First-principles data

1. IrMoO5 (Amm2), +0.8% biaxial strain parallel to (001): GGA-PBE volume 13.4 Å³ per atom
2. ZnSiO3 (R3m): r²SCAN+D3(BJ) volume 10.2 Å³ per atom [experiment: ZnSiO3 (C2/c): volume = 11.05 Å³/atom (diffraction)]
3. Sn5Si7 (P3m1), +0.8% biaxial strain parallel to (10-10): PET-OMAD-S (machine-learned potential) volume 25.8 Å³ per atom
4. InGaO2 (P-6m2): PBE+D3(BJ) volume 14.9 Å³ per atom
5. CoAg (R-3m): GGA-PBE volume 14.6 Å³ per atom
6. cubic TiS2 (Fd-3m), at 8 GPa: GFN1-xTB (tight binding) volume 15.9 Å³ per atom [experiment: TiS2 (C2/m) at ambient pressure: volume = 39.12 Å³/atom (diffraction)]
7. Cr3Ni9Ga4 (Pm-3m): GGA-PBE volume 12.0 Å³ per atom
8. Zn6MoWN8 (Pm): MACE-MPA-0 (machine-learned potential) volume 12.6 Å³ per atom
9. TaNbN2 (P-6m2): GGA-PBE volume 11.0 Å³ per atom
10. Ruddlesden–Popper Li2SrTa2O7 (I4/mmm), +3% [001] uniaxial strain: PET-OMAD-S+D3(BJ) (machine-learned potential) volume 11.6 Å³ per atom [experiment: unstrained Li2SrTa2O7 (I4/mmm): volume = 11.83 Å³/atom (diffraction)]
11. Li3LaPSb (P3m1): GGA-PBE volume 20.5 Å³ per atom
12. NbNiSi (F-43m), -0.75% biaxial strain parallel to (111): LDA volume 14.3 Å³ per atom
13. AgSbO3 (Pm-3m): r²SCAN volume 12.1 Å³ per atom [experiment: AgSbO3 (Fd-3m): volume = 13.44 Å³/atom (298 K, diffraction)]
14. defect chalcopyrite HgGa2Se4: PET-MAD-S 1.6 (machine-learned potential) volume 26.2 Å³ per atom
15. La4O4SSe (P2/m), +1.2% biaxial strain parallel to (001): SevenNet-0 (machine-learned potential) volume 20.7 Å³ per atom
16. ScTaMgAs (Pmmn): PET-OMAD-S (machine-learned potential) volume 20.3 Å³ per atom